Experimentally, Zn2GeO4 (R-3) has a volume of 13.41 Å³/atom (diffraction). Calculations on Zn2GeO4 (I-42d) with PBEsol+U yield a cell volume per atom of 11.3 Å³/atom.

With DFT-LDA, we obtain for ZnNiO2 (R3m) (spins parallel) a net magnetic moment μ of 0.48 μB/atom.

Calculations on SiSe2 (C2221) with v2-sregTM yield an effective mass of electrons of 1.00 m_0.

Calculations on NaSrTiBiO6 (No. 216) with DD-r2SCANH yield a calculated smallest direct gap of 3.059 eV.

With DFT-LDA, we obtain for ZrP2O6H2 (P-3m1) (-0.8% biaxial strain in the (0001) plane) (remark: doubtful) an effective mass of electrons of 1.03 m_0.

Calculations on InAl2BAs4 (Cm) with MACE-MPA-0 (machine-learned potential) yield a lowest Γ-point phonon frequency excluding acoustic modes (imaginary reported as negative) of 60.97 cm^-1.

Calculations on rhombohedral BiAlO3 (under biaxial strain of -1% in the (11-20) plane) with HSE06 hybrid DFT yield a calculated E_g of 4.07 eV.

Calculations on Sr5Bi2OSe (No. 123) with r2SCAN meta-GGA yield a calculated smallest direct gap of 1.251 eV.

With r2SCAN+D3(BJ), we obtain for WMoSSe3 (No. 6) ([010] axis strained uniaxially by +0.8%) (remark: doubtful) an effective mass of electrons of 0.68 m_0.

With SevenNet-l3i5 (machine-learned potential), we obtain for Hf2OCl5 (No. 139) a ΔE_f of -1.99 eV/atom.

With HSE06 hybrid DFT, we obtain for Mn3Si (No. 194) (same cell size and shape as Mn3Ge) a net magnetic moment μ of 2.47 μB/atom.

With HSE06+D3, we obtain for Xe (No. 229) a structural energy difference ΔE relative to the hcp phase of 4.52 meV/atom.